First-principles data

When Cd3Se3O10 in P21, No. 4 (-4.5% biaxial strain in the (010) plane) is calculated with DFT (PBEsol) (remark: doubtful), the energy difference ΔE with respect to the unstrained lattice is 18.47 meV atom⁻¹.
Measurements on LiGaS2 (Pna21) find a volume of 19.90 Å³/atom (diffraction). We ran PET-OMAD-S+D3(BJ) (machine-learned potential) on lithium gallium sulfide in P21, No. 4 and found that its mean atomic volume is 19.1 A^3/atom.
We ran BLYP+U on HfCe2O6 in P-3m1, No. 164 and found that its hole effective mass m_h* harmonically averaged over directions is 2.106 m0.
We ran PET-OMat-S (machine-learned potential) on V4CuCaO12 in P-1, No. 2 and found that its mean atomic volume is 14.1 A^3/atom.
We ran MACE-MPA-0+D3(BJ) (machine-learned potential) on ZnCs3Cl5 in I4/mcm, No. 140 (+3% uniaxial strain along [110], other dimensions held) and found that its energy difference ΔE with respect to the unstrained lattice is 1.838 meV atom⁻¹ and its uniaxial stress σ (positive in tension) is 0.544 GPa.
We ran SevenNet-0 (machine-learned potential) on Pd2Pt3 in I4/mmm and found that its C44 is 81.76 GPa.
We ran PBE+D3(BJ) on Ga3TeSe2 in Cm, No. 8 (-2.4% biaxial strain in the (001) plane) and found that its hole effective mass m_h* harmonically averaged over directions is 0.156 m0, its energy difference ΔE with respect to the unstrained lattice is 7.316 meV atom⁻¹ and its direction-averaged in-plane stress σ_ip (positive for tension) is -1.838 GPa.
We ran PET-MAD-S 1.6 (machine-learned potential) on tin(IV) nitride in P31c, No. 159 and found that its mean atomic volume is 17.0 A^3/atom.
As measured, BN (hexagonal (h-BN), P63/mmc) has a smallest direct gap of 6.4 eV (film, 300 K, photocurrent spectroscopy). When BN in P-6m2 is calculated with GW (G0W0@LDA), the computed minimum vertical band gap is 5.970 eV.
When Co3Ti3GeSi2 in P-62m, No. 189 is calculated with DFT (PBEsol) (remark: doubtful: it includes the strain energy of another functional's geometry), the ΔH_f is -0.78 eV/atom.
Experimentally, unstrained LaCo5 (P6/mmm) has an ordered moment of 1.76 μB (for Co, 293 K, time-of-flight neutron powder diffraction). When CaCu5-type LaCo5 in P6/mmm (+1% uniaxial strain along [1-100]) is calculated with DFT (LDA), the average DOS within approximately ±0.2 eV of the Fermi level is 1.746 states/eV per atom, the DOS spin polarization near E_F is -68.72 % and the maximum site-projected spin moment is 1.412 μ_B.
When ordered Sn0.5Ge0.5O2 in I-4m2, No. 119 (+2.4% uniaxial strain along [001], other dimensions held) is calculated with DFT (PBE), the computed electronic band gap is 0.74 eV.
When B2 cobalt aluminide is calculated with DFT (PBE), the mean atomic volume is 11.7 A^3/atom.
We ran DFT (PBEsol) on HfTi5CN5 in P3m1, No. 156 and found that its mean atomic volume is 9.8 A^3/atom.
We ran PET-OMAD-S+D3(BJ) (machine-learned potential) on monoclinic indium monoselenide in C2/m, No. 12 (+2.25% biaxial strain in the (010) plane) and found that its lowest zone-centre optic mode frequency (negative when imaginary) is 42.55 cm-1.
We ran hybrid DFT (HSE06) on Zr3SrO6 in R32, No. 155 (at 15 GPa) (remark: doubtful: the step to a band edge, which was taken from another method's bands, may not hold here) and found that its computed electronic band gap is 0.50 eV.
When Sn2NiCu2Ag3 in R3m, No. 160 is calculated with DFT (PBEsol), the ΔH_f is 0.09 eV/atom.
We ran rev-vdW-DF2 on Mo3WSeTe7 in P3m1, No. 156 (+3% uniaxial strain along [11-20], other dimensions held) and found that its average nearest-neighbor distance is 2.702 Å, its shortest W–neighbor distance in the first coordination shell is 2.729 Å and its largest W–ligand distance in the first coordination shell is 2.748 Å.
We ran DFT (r2SCAN) on ordered W0.375Mo0.625N in C2/m, No. 12 (-2% uniaxial strain along [001]) (remark: doubtful: the cell may not be fully relaxed) and found that its unit-cell parameter a is 12.45 Å, its unit-cell parameter b is 2.855 Å, its calculated density is 11.98 g cm⁻³, its average nearest-neighbor distance is 2.157 Å, its shortest W–neighbor distance in the first coordination shell is 2.154 Å and its largest W–ligand distance in the first coordination shell is 2.179 Å.
When a nanosheet of gallium(II) selenide (-1.5% uniaxial strain in its plane, at right angles to a shortest lattice vector) is calculated with r²SCAN+D3(BJ)-ATM, the computed minimum vertical band gap is 2.785 eV.
When hafnium pentatelluride in Cmcm, No. 63 is calculated with r²SCAN+rVV10, the arithmetic mean of the Voigt and Reuss shear moduli is 12.11 GPa, the E_VRH is 31.28 GPa and the ν_VRH is 0.292.
We ran DFT (PBEsol) on Zn2SO in Cm, No. 8 (+1.5% shear strain between [001] and [100]) and found that its hole effective mass m_h* harmonically averaged over directions is 0.428 m0, its energy difference ΔE with respect to the unstrained lattice is 0.338 meV atom⁻¹ and its shear stress component is 0.474 GPa.
We ran DFT (PBE) on SnMnAg2S4 in I-42m, No. 121 and found that its net magnetization is 0.62 μB per atom.
We ran DFT (r2SCAN) on SrH2 in Pnma (on the lattice of BaH2) and found that its computed minimum vertical band gap is 4.163 eV.